First-principles data

a (01-1)-oriented ZnMoO4 surface (space group P-1) (top layer O, then 2 O, from the bulk band edges) was studied in hybrid DFT (HSE06), where its ionization potential equals 8.41 eV.
a (10-11)-oriented Na2Mn3Cl8 surface (space group R-3m) (top layer a half layer of Cl, then Mn, from the bulk band edges) was studied in r2SCAN+U, where its ionization potential equals 7.17 eV.
The (21-34) surface of Y6MoO12 (space group R-3) (ending in Y6MoO12 over Y6MoO12, from the bulk band edges) was studied in hybrid DFT (HSE06), where its ionization potential equals 6.37 eV.
Within hybrid DFT (HSE06), a (101)-oriented Ba2Si surface (space group Pnma) (top layer Ba, then BaSi, from the bulk band edges) is found to have an ionization potential of 1.97 eV.
Within DFT (r2SCAN), a (101)-oriented orthorhombic Ba2SiO4 surface (top layer 2 O, then Ba, from the bulk band edges) is found to have an ionization potential of 5.13 eV.
a (111)-oriented B20 RuSi surface (top layer Ru, then 3 Si, from the bulk band edges) was studied in hybrid DFT (HSE06), where its ionization potential equals 4.95 eV.
a (100)-oriented rock-salt MnTe surface (top layer MnTe, then MnTe, from the bulk band edges) was studied in hybrid DFT (HSE06), where its ionization potential equals 4.55 eV. In the lab, MnTe (P63mc) shows an ionisation energy of 5 eV (film, UPS work function plus XPS valence-band maximum).
a (110)-oriented YNbO2(SeO3)2 surface (space group Cmce) (top layer 3 O, then 3 O and OSe, from the bulk band edges) was studied in hybrid DFT (HSE06), where its ionization potential equals 8.14 eV.
Within hybrid DFT (HSE06), a (001)-oriented SrMnF4 surface (space group I41/a) (top layer 2 F, then SrMn, from the bulk band edges) is found to have an ionization potential of 7.82 eV.
Within DFT (r2SCAN), the (001) surface of RbCON4H (space group P-1) (ending in O over C, from the bulk band edges) is found to have an ionization potential of 5.55 eV.
Within hybrid DFT (HSE06), a (001)-oriented La2ZnO4 surface (space group C2/m) (top layer O, then La, from the bulk band edges) is found to have an ionization potential of 6.39 eV.
Within DFT (r2SCAN), the (10-1) surface of Ga3AlN4 (space group Cm) (ending in GaAlN2 over Ga2N2, from the bulk band edges) is found to have an ionization potential of 6.00 eV.
a (100)-oriented TeO2 surface (space group C2) (top layer O, then Te, from the bulk band edges) was studied in hybrid DFT (HSE06), where its ionization potential equals 7.06 eV.
The (100) surface of BaGd2PdO5 (space group P4/mbm) (ending in Gd over 2 O, from the bulk band edges) was studied in DFT (r2SCAN), where its ionization potential equals 3.98 eV.
a (100)-oriented Rb3NaTiO4 surface (space group P21/c) (top layer Rb, then O, from the bulk band edges) was studied in DFT (r2SCAN), where its ionization potential equals 3.41 eV.
a (10-11)-oriented BaNbO3 surface (space group P63/mmc) (top layer BaO3, then BaO, from the bulk band edges) was studied in DFT (r2SCAN), where its ionization potential equals 2.44 eV.